* triclinic copper(II) tungstate: r2SCAN0 average volume per atom 11.0 A^3/atom; vs experimental value: volume = 11.10 Å³/atom (diffraction)